| Compound | Space group | Method | Magnetization M [μB/atom] | experiment |
|---|---|---|---|---|
| Ca1 Ir1 La3 | P2_1 | r2SCAN | 0.00 | - |
| Ag3 F6 Ni1 | P2_1/c | r²SCAN+U | 0.10 | - |
| Mg6 Ti1 Y1 | P4/mmm | r2SCAN | 0.00 | - |
| Ag2 F7 Tc1 | C2/c | r2SCAN | 0.00 | - |
| Cu1 Li2 O2 | Immm | r2SCAN | 0.00 | saturation moment per atom = 0.198 μB (single crystal, in a saturating field, 1.45 K, pulsed-field magnetization to 60 T) |
| MoPt2-type CrNi2 | - | r2SCAN | 0.00 | - |
| I6 K1 Li2 Np1 | R3 | r²SCAN+rVV10 | 0.40 | - |
| Ga1 Y3 Zn3 | Imm2 | r2SCAN | 0.15 | - |
| K2Li2NpO4 | C2/m | r2SCAN | 0.00 | - |
| C2H6MnO6P2 | P-1 | r²SCAN+rVV10 | 0.29 | - |
| Gd2Re2C3 | C2/m | r2SCAN | 0.00 | - |
| FePt3O8 | P63mc | r2SCAN | 0.33 | - |
| TlAgInCl6 | C2 | r²SCAN+rVV10 | 0.00 | - |
| Ag1 Co1 Zr4 | P4/mmm | r2SCAN | 0.00 | - |
| Bi1 Na3 Pu2 Se6 | C2/m | r²SCAN+rVV10 | 0.00 | - |
| FeAl5 | Pmma | r2SCAN | 0.00 | - |
| Al4 Cd1 Mn1 Se8 | P-4 | r²SCAN+rVV10 | 0.00 | - |
| Mn1 Te2 Zn1 | R3m | r²SCAN+rVV10 | 0.00 | - |
| Cl8 Rb1 Tl2 W1 | P2/m | r²SCAN+U+rVV10 | 0.00 | - |
| Ag1 Co2 Se4 | Fd-3m | r2SCAN | 0.00 | - |
| Ba2 In1 O6 Tc1 | Fm-3m | r2SCAN | 0.20 | - |
| Zr4FeRh | P4/mcc | r2SCAN | 0.00 | - |
| CrMnRu4 | Amm2 | r2SCAN | 0.00 | - |
| KFe(SO5)(SO4) | P21/m | r²SCAN+U | 0.00 | - |
| Cu1 Ni1 O4 Rb2 | Fdd2 | r²SCAN+U | 0.00 | - |
| L10 VIr | - | r2SCAN | 0.00 | - |
| Li4 P4 Sr1 Yb2 | Immm | r2SCAN | 0.03 | - |
| Ga2 Si1 V5 | I4/mcm | r2SCAN | 0.00 | - |
| Br6 Li3 Mn1 | P2_1/c | r²SCAN+U+rVV10 | 0.40 | - |
| Na2Ni3O7 | P-1 | r²SCAN+U | 0.00 | - |
| Mn2 O8 Ra3 | R-3m | r²SCAN+U | 0.00 | - |
| Co1 I4 Li1 Rb1 | P2_1/m | r²SCAN+U+rVV10 | 0.00 | - |